Computed values

We ran DFT-r2SCAN on NiAs-type IrSb (+3.6% axial strain along [1-100] at fixed cross-section) (remark: without LO-TO splitting) and found that its highest zone-center phonon is 172 cm⁻¹.

We ran DFT-HSE06 on Y4Sc2C3 (C2/m) (remark: without LO-TO splitting) and found that its highest zone-center phonon is 494 cm⁻¹.

When AuBr3 (gold(III) bromide) (R-3m) is calculated with DFT-PBEsol (remark: without LO-TO splitting), the highest zone-center phonon is 165 cm⁻¹.

In the lab, CdO (rocksalt, Fm-3m) shows a highest zone-centre phonon of 262 cm⁻¹ (infrared measurements). When CdO (cadmium oxide) (R3m) is calculated with DFT-r2SCAN (remark: without LO-TO splitting), the highest zone-center phonon is 453 cm⁻¹.